Computed values

With MACE-MPA-0 (machine-learned potential), we obtain for WPd$_{8}$ in I4/mmm, tetragonal (in the WRu$_{8}$ lattice) a K$_{0}$ of 275 GPa.
Calculations on monoclinic MnO₆Pb₂W in P2₁/c with DFT-HSE06 (remark: not the ground state) yield a formation energy of -1.69 eV per atom.
With WC, we obtain for YLuCr$_{2}$O$_{8}$ in I-4m2, tetragonal (ferromagnetic order) an electronic density of states near the Fermi level (within about 0.4 eV) of 0.398 states/eV per atom, an electron spin polarization in an energy window around E$_{F}$ of 95.03 % and a maximum spin magnetic moment on a single atom of 0.899 μB.
Calculations on Cu3Pd3In2SnSb in Pm (+0.5% biaxial strain in the (001) plane) with DFT-PBEsol yield a V/N of 17.7 Å³ per atom.
With DD-RSH-CAM, we obtain for Ca$_{2}$SnO$_{4}$ in I4/mmm, tetragonal a calculated lowest direct bandgap of 6.366 eV. Experiment gives Ca2SnO4 (Pbam) a band gap of 5.05 eV.
Calculations on V$_{2}$FeC$_{2}$ in Cmc2$_{1}$, orthorhombic with DFT-PBEsol yield a formation energy of -0.29 eV per atom.
With MACE-MPA-0 (machine-learned potential), we obtain for YSc$_{2}$AlN$_{4}$ in C2/m, monoclinic (under biaxial strain of -1% in the (010) plane) a V/N of 11.5 Å³ per atom.
With DFT (LDA), we obtain for K$_{4}$HgP$_{2}$ in R-3m, rhombohedral a V/N of 33.0 Å³ per atom. Measurements on it find a volume of 35.78 Å³/atom (diffraction).
Calculations on ScAlN$_{2}$ in Cm, monoclinic with DFT-PBEsol yield a V/N of 9.9 Å³ per atom.
Calculations on TaWS4 in P-6m2 with rev-vdW-DF2 yield an electronic density of states near the Fermi level (within about 0.2 eV) of 0.410 states/eV per atom, a Voigt–Reuss–Hill shear modulus of 37.34 GPa, an E$_{VRH}$ of 93.52 GPa, a C11 of 225.9 GPa, a C12 of 64.61 GPa and a C13 of 10.66 GPa.
With DFT-HSE06, we obtain for Pb$_{2}$Mg$_{2}$SSe$_{3}$ in P3m1, trigonal a calculated lowest direct bandgap of 2.270 eV and a hole effective mass (harmonic mean over directions) of 0.579 m0.
With rev-vdW-DF2, we obtain for SnTe$_{2}$ in P6$_{3}$mc, hexagonal an electronic density of states near the Fermi level (within about 0.2 eV) of 0.585 states/eV per atom.
Calculations on Ba$_{2}$PbS$_{3}$ in P-3m1, trigonal (in the Ba$_{2}$CaS$_{3}$ lattice) with DFT-HSE06 yield a calculated electronic band gap of 2.87 eV.
Calculations on In$_{5}$GaAs$_{2}$Sb$_{4}$ in Cm, monoclinic (under biaxial strain of +1% in the (010) plane) with PET-OMat-S (machine-learned potential) yield a V/N of 33.5 Å³ per atom.
With DFT-PBEsol, we obtain for InAg2SnBi in C2/m a V/N of 24.5 Å³ per atom.
Calculations on Li$_{2}$PtAl in F-43m, cubic with DFT (LDA) yield a V/N of 13.1 Å³ per atom. In experiments on Li2PtAl (F-43m), the volume is 13.47 Å³/atom (diffraction).
With DFT-PBEsol, we obtain for Cd$_{2}$Zn$_{2}$SeTe$_{3}$ in Fmm2, orthorhombic a conduction-band effective mass of 0.07 m0.
With DFT-PBEsol, we obtain for TiCoSi in Pnma (+2% uniaxial strain along [100]) an electronic density of states near the Fermi level (within about 0.4 eV) of 0.762 states/eV per atom, a ΔE vs. the undeformed cell of 3.389 meV atom⁻¹ and a uniaxial stress σ (positive in tension) of 4.622 GPa.
Calculations on Ag$_{2}$SbGaTe$_{4}$ in Aem2, orthorhombic with DFT-HSE06 (remark: doubtful: it includes the strain energy of another functional's geometry) yield a ΔE relative to the Fmm2 configuration of 37.01 meV atom⁻¹.
Calculations on Hf$_{2}$ZrTiSe$_{8}$ in P2, monoclinic (under biaxial strain of -0.8% in the (100) plane) with rev-vdW-DF2 yield an electronic density of states near the Fermi level (within about 0.4 eV) of 0.237 states/eV per atom, a ΔE vs. the undeformed cell of 1.381 meV atom⁻¹ and a mean in-plane normal stress in the tension-positive convention of -1.007 GPa.
Calculations on TaNb$_{2}$MoCo$_{8}$ in P3m1, trigonal (under 5 GPa pressure) with DFT-PBEsol (remark: doubtful) yield a magnetic moment of 0.12 μB per atom.
With DFT-PBEsol, we obtain for Hf$_{3}$Si$_{2}$O$_{10}$ in R-3m, rhombohedral a hole effective mass (harmonic mean over directions) of 1.207 m0.
Calculations on Ir2Ni4In2C in P4/mmm with DFT-HSE06 (remark: doubtful: it includes the strain energy of another functional's geometry) yield a formation energy of -0.15 eV per atom.
With GAM, we obtain for Co$_{5}$Al$_{7}$ in Amm2, orthorhombic (+1.5% shear, axes [100] and [010]) an electronic density of states near the Fermi level (within about 0.4 eV) of 0.852 states/eV per atom, an electron spin polarization in an energy window around E$_{F}$ of -43.34 % and a maximum spin magnetic moment on a single atom of 1.195 μB.